DFT results

Task: estimate the WC result for K₃TaO₈ (space group I-42m, No. 121).
Answer: hole eff. mass (directional harmonic avg.) 3.760 mₑ

In the lab, ZrN (Fm-3m) shows a bulk modulus of 248 GPa.
Task: estimate the RPBE result for B1 ZrN.
Answer: compression modulus 239 GPa

Q: What does GGA-PBEsol give for SrPbS2 (space group R-3m)?
A: The volume is 26.4 A^3/atom.

Task: estimate the PW91+U result for CaTa2O6 (space group P42/mnm).
Answer: electron effective mass 2.32 mₑ

Q: What does GGA-PBEsol give for B₆N₅As (space group Cm, No. 8)?
A: The volume is 7.0 A^3/atom.

Task: estimate the GGA-PBE result for FePd₂Pt (space group Pmmm, No. 47) (+1.6% uniaxial strain along [010]).
Answer: electronic density of states near the Fermi level (within about 0.2 eV) 0.924 states/eV per atom, mean Fermi speed 3.341 10⁵ m/s, near-EF spin polarization -32.97 % and highest spin moment of any atom 3.082 Bohr magnetons

As measured, unstrained AgCl (rock-salt, Fm-3m) has a band gap of 3.2 eV (300 K, indirect).
Q: What does GGA-PBEsol give for rock salt AgCl (space group Fm-3m, No. 225) (+0.5% biaxial strain in the (001) plane)?
A: The calculated VBM–CBM gap is 0.69 eV.

Q: What does SevenNet-l3i5 (machine-learned potential) give for ordered Sn₀.₅Ge₀.₄Si₀.₁ (space group R3m, No. 160) (remark: without LO-TO splitting)?
A: The highest optical phonon frequency at Γ is 297 cm⁻¹.